Simulation summary

## triclinic CuO₄W, nickel substituting for tungsten (Ni_W), 1 in 4
r2SCAN+rVV10 results
remark: not the ground state; doubtful: the cell isn't fully relaxed
total spin magnetic moment of the cell: 6 μ_B
maximum local spin moment: 0.903 μ_B

## Cd5ZnS3Te3 in Cm, Hg substituting for Cd (site 2 of 5), 1 in 15
DFT-HSE06 results
calculated largest energy gap near the Fermi level: 1.374 eV
calculated highest occupied to lowest unoccupied eigenvalue gap: 1.374 eV

## S₂Sn₃Te₂ in P1̄, antimony substituting for tellurium (Sb_Te), 1 in 10
DFT-HSE06 results
remark: doubtful: it includes the strain energy of another functional's geometry
substitution energy: 0.70 eV

## Hf3Nb2Mo3C4 in P3m1, Ta substituting for Nb (next to 3 Hf, 3 Mo and 6 Nb), 25% Ta
SG4 results
near-Fermi-level density of states (DOS, window half-width ≈ 0.4 eV): 0.694 states/eV per atom

## chalcopyrite CuAlSe2 in I-42d, Te substituting for Al, 1 in 8
r2SCAN+D3(BJ)-ATM results
remark: doubtful: it includes the strain energy of another functional's geometry
substitution energy: 4.07 eV

## As₂NiU in P4/nmm, neutral hydrogen interstitial defect (Hᵢ), 32-atom cell
DFT-PBEsol results
max. displacement of host atoms: 0.159 Å

## InP
DFT-PBEsol results
volume: 25.4 Å³ per atom
experiment: volume 25.41 Å³/atom (diffraction)

## Cl₆CsNb in R3̄m, tin substituting for niobium (Sn_Nb), 1 in 4
r2SCAN+rVV10 results
substitution energy: 4.10 eV

## AlTi₅Zn₂ in I4/mmm, niobium substituting for titanium (Nb_Ti) (next to 4 Al and 8 Ti), 1 in 20
DFT-HSE06 results
substitution energy: 0.08 eV

## GaRh₃(1 0 0) slab in I4/mmm, 3.8 Å film
PET-MAD-S 1.6 (machine-learned potential) results
surface energy σ: 2.19 J m-2

## Au2Ag7 in P-62m, (10-10) surface, 6.9 Å film
DFT-HSE06 results
remark: doubtful
near-Fermi-level density of states (DOS, window half-width ≈ 0.2 eV): 0.275 states/eV per atom

## Na₃O₃SV in R3c, silicon substituting for vanadium (Si_V), 1 in 4
TPSS results
total spin magnetic moment of the cell: 1 μ_B
maximum local spin moment: 0.269 μ_B

## LaNi4In6 in I-42m, (100) surface, 10.0 Å film
DFT-HSE06 results
remark: doubtful: it includes the strain energy of another functional's geometry
surface energy σ: 1.38 J m-2

## NbRh4Al5 in P4/mmm, (110) surface, 6.3 Å film
HISS results
remark: doubtful: the k-mesh, or the interpolation on it, may be too coarse
work function Φ: 4.58 eV

## PdAg5 in Cmmm, Co substituting for Pd, 1 in 6
DFT-PBEsol results
near-Fermi-level density of states (DOS, window half-width ≈ 0.4 eV): 0.363 states/eV per atom
spin polarization near E_F: -22.61 %
total spin magnetic moment of the cell: 1.594 μ_B
maximum local spin moment: 1.727 μ_B

## beta-CNb₂, nitrogen substituting for carbon (N_C) (site 2 of 2), 1 in 9
MACE-MPA-0 (machine-learned potential) results
substitution energy: -0.97 eV

## H₈Np₃Y in Pm3̄m
DFT (LDA) results
volume: 11.1 Å³ per atom

## ordered Zn₀.₂₅Cd₀.₇₅O₂ in R3̄
DFT-HSE06 results
harmonic average of the effective mass of holes over crystal directions: 1.127 m0
energy of mixing ΔE_mix (reference states: ZnO₂ and CdO₂, both in space group Pa3̄): 22.48 meV/atom

## GeHf₂O₈Si in I4̄m2
DFT-r2SCAN results
volume: 11.1 Å³ per atom

## Zr8Ni2AlGa in P422
DFT-HSE06 results
formation energy: -0.33 eV per atom

## GaO₄ScZn in R3m, neutral vacancy on the zinc sublattice (V_Zn), 28-atom cell
DFT-PBEsol results
calculated largest energy gap near the Fermi level: 2.538 eV
calculated highest occupied to lowest unoccupied eigenvalue gap: 0.127 eV

## Ga₄LaTi₂ in I4/mmm
PET-MAD-S 1.6 (machine-learned potential) results
C44: 35.35 GPa
isotropic Poisson ratio (VRH): 0.269

## Au₃CuIn₂Sn₃(112̄0) slab in P3m1, 4.6 Å film
DFT-r2SCAN results
remark: doubtful
near-Fermi-level density of states (DOS, window half-width ≈ 0.2 eV): 0.424 states/eV per atom

## La5Nb2O12 in C2/m
DFT-PBEsol results
formation energy: -3.36 eV per atom

## MnTa₄ in I4/m
DFT-PBEsol results
remark: without LO-TO splitting
highest optical phonon frequency at Γ: 229 1/cm

## BaSrZn2 in R3m
DFT-HSE06 results
near-Fermi-level density of states (DOS, window half-width ≈ 0.4 eV): 0.824 states/eV per atom

## CaN₄Sc₂Si in Cmcm
DFT-r2SCAN results
calculated largest energy gap near the Fermi level: 1.491 eV
calculated highest occupied to lowest unoccupied eigenvalue gap: 1.491 eV

## CaF₆Sn in Fm3̄m, silicon substituting for tin (Si_Sn), 1 in 4
vdW-DF results
calculated largest energy gap near the Fermi level: 5.137 eV
calculated highest occupied to lowest unoccupied eigenvalue gap: 5.137 eV

## BaO₃Ti in C222₁, sulfur substituting for oxygen (S_O) (site 3 of 5), 1 in 18
DFT-r2SCAN results
remark: doubtful
substitution energy: 3.53 eV

## CoCrCu₂O₄ in C2/m
DFT-PBEsol results
lattice constant a: 4.890 Å
b-axis length: 2.887 Å
c-axis length: 11.36 Å

## CsLiSeO4 in F-43m, (110) surface, 8.6 Å film
r2SCAN+rVV10 results
electron affinity: 2.56 eV

## B₂Fe, (101̄0) slab, about 10 Å thick, with Ru for the outermost Fe
WC results
near-Fermi-level density of states (DOS, window half-width ≈ 0.2 eV): 0.366 states/eV per atom